Simulation summary

Crystal  Symmetry  Case  Method  Remark  Result  observed
Si5C3Ge2  No. 160  at 10 GPa  PBEsol  -  average volume per atom 12.6 Å³ per atom  -
matlockite (PbFCl)  P4/nmm  -  PW91  doubtful  hole conductivity effective mass (directional harmonic mean) 1.481 m0  -
Ga3B2N5  No. 119  -  LDA  -  hole conductivity effective mass (directional harmonic mean) 0.517 m0  -
rock-salt YbSe  -  -  HSE06  -  calculated energy band gap 1.11 eV  band gap = 1.35 eV (lower end of a quoted experimental range)
MgZnAl4S8  No. 216  -  PBEsol  -  formation enthalpy -1.15 eV atom⁻¹  -
Ba2SrTi3O9  No. 65  -  r2SCAN  -  unit-cell edge length a 5.618 angstrom; b-axis lattice constant 16.84 angstrom; unit-cell parameter c 3.969 angstrom; ρ 5.749 g/cm³; mean distance to the closest neighbouring atom 2.142 angstrom; smallest first-neighbour distance of oxygen 1.971 angstrom  -
Mg2C  Fm-3m  -2.4% uniaxial strain along [001]  PET-MAD-S 1.6+D3(BJ) (machine-learned potential)  -  elastic strain energy 7.059 meV atom⁻¹; uniaxial stress (+ tensile, − compressive) -7.287 GPa  -
HgSiNP  No. 156  -0.75% uniaxial strain along [11-20]  PBE  -  unit-cell edge length a 3.638 angstrom; unit-cell parameter c 6.199 angstrom; ρ 6.426 g/cm³; mean distance to the closest neighbouring atom 2.000 angstrom; smallest first-neighbour distance of nitrogen 1.677 angstrom; maximum first-shell N–neighbour separation r_max 1.677 angstrom  -
wolframite-type MnMoO4  P2/c  -  r2SCAN  -  magnetic moment per atom 0.00 μB per atom  -
InCrO3  Pnma  -  PBE+U  -  formation enthalpy -2.13 eV atom⁻¹  -
brannerite-type ZnV2O6  -  -0.8% biaxial strain in the (001) plane  r2SCAN  -  maximum first-shell Zn–neighbour separation r_max 2.198 angstrom; out-of-plane strain normal to (001) 1.229 %  -
PbAl2HfO6  P4/mmm  -  HSE06@PBE  -  calculated minimum direct band gap 4.114 eV  -
Ru2Si  No. 194  at 16 GPa  PET-OMAD-S (machine-learned potential)  -  average volume per atom 12.3 Å³ per atom  -
HgZnO2  No. 156  -  vdW-DF-cx  -  average volume per atom 13.9 Å³ per atom  -
hcp Os  -  -  SCAN  -  average volume per atom 13.5 Å³ per atom  volume = 13.98 Å³/atom (diffraction)
CoAl2  P-3m1  -  r2SCAN  -  density of states N(E) averaged over approximately E_F ± 0.2 eV 0.451 states/eV per atom; average electron speed at the Fermi level 5.364 10⁵ m/s; spin polarisation in the vicinity of the Fermi level -25.14 %; maximum spin magnetic moment on a single atom 1.086 Bohr magnetons  -